Computed values

Fr2Ag3I2Br3 [C2/m, No. 12] by DFT-r2SCAN → volume per atom 37.3 Å^3/atom
ordered Hg0.25Mg0.75Te [Amm2, No. 38] by LDA+SOC → volume per atom 32.5 Å^3/atom
PbSnSeTe [P2/m, No. 10] by optB88-vdW → volume per atom 31.3 Å^3/atom
ordered GaP0.25As0.5Sb0.25 [P-42m, No. 111] by DFT-PBEsol → volume per atom 23.4 Å^3/atom
Cd7ZnSe8 [P3m1] by Stillinger-Weber (force field) → volume per atom 27.0 Å^3/atom
ordered Ba0.8Ca0.2Te [I4/mmm, No. 139], +0.8% biaxial strain in the (110) plane by PBE0 → volume per atom 42.2 Å^3/atom
CaSnS2 [P4/mmm, No. 123], +1.5% biaxial strain in the (001) plane by r2SCAN+rVV10 → volume per atom 24.2 Å^3/atom
PdTe2 [P-3m1] by r2SCAN+SOC → volume per atom 25.1 Å^3/atom; vs experiment: volume = 23.90 Å³/atom (113 K, diffraction)